Computed values

compound; symmetry; case; functional; remark; ω_max(Γ) [cm^-1]; experimental value
monoclinic ordered Zr0.5Ti0.5O2; C2/m, monoclinic; (010) plane strained biaxially by +1.5%, remaining dimensions unchanged; PBEsol; without LO-TO splitting; 807; unstrained Zr0.5Ti0.5O2 (zirconium titanate, Zr/Ti disordered, Pbcn): highest zone-centre phonon 790 cm⁻¹ (powder, Raman spectroscopy)
Ba3TaSn2O9; P4/mmm; -; SevenNet-0 (machine-learned potential); without LO-TO splitting; 532; -
orthorhombic AsGa3Sb2; Imm2, orthorhombic; fixed In3AsSb2 cell; r²SCAN; without LO-TO splitting; 189; -
tetragonal Nb-Pt-Pd compound Nb6PtPd; P4/mmm, tetragonal; -; PET-OMat-S (machine-learned potential); without LO-TO splitting; 222; -
B1 calcium telluride; -; +2% strain along [001], no Poisson relaxation; PBEsol; without LO-TO splitting; 163; -
anatase TiO2; I41/amd; -1.2% uniaxial strain along [001]; PET-MAD-S 1.6 (machine-learned potential); without LO-TO splitting; 596; unstrained TiO2 (anatase, I41/amd): highest zone-centre phonon 639 cm⁻¹ (powder, Raman)
Rb2Ca2AsSb; P4mm; +1.5% biaxial strain in the (001) plane, other dimensions held; PBEsol; without LO-TO splitting; 201; -
orthorhombic disilicon dinitride oxide; Cmc21, orthorhombic; ε_[001] = +2%, uniaxial; PBEsol; without LO-TO splitting; 1062; -
aluminum nitride; -; +0.75% [0001]/[1-100] shear strain; PBEsol; without LO-TO splitting; 715; AlN (F-43m): highest zone-centre phonon 646 cm⁻¹ (film, infrared spectroscopic ellipsometry)
rhombohedral ordered In0.5Al0.5Sb; R3m, rhombohedral; +4.5% [1-100]/[0001] shear strain; PET-OMat-S (machine-learned potential); without LO-TO splitting; 294; -
rhombohedral gallium phosphide; R-3m, rhombohedral; (11-20) biaxial strain, ε = -1%; r²SCAN; without LO-TO splitting; 477; unstrained GaP (zinc blende, F-43m): highest zone-centre phonon 367.3 cm⁻¹ (300 K, Raman scattering)
trigonal ordered K1.5Li0.5CrO4; P-3m1, trigonal; -; PBEsol; without LO-TO splitting; 986; -
tetragonal CdSb2Si; P4/mmm, tetragonal; -; SevenNet-0 (machine-learned potential); without LO-TO splitting; 158; -
orthorhombic tungsten trioxide; Cmcm, orthorhombic; -; PBE; without LO-TO splitting; 968; -
MgW; Cmmm; +1.5% biaxial strain in the (001) plane; PET-OMAD-S (machine-learned potential); without LO-TO splitting; 284; -
MgSiAs2; R-3m; +2% biaxial strain in the (0001) plane; MACE-MPA-0 (machine-learned potential); without LO-TO splitting; 278; -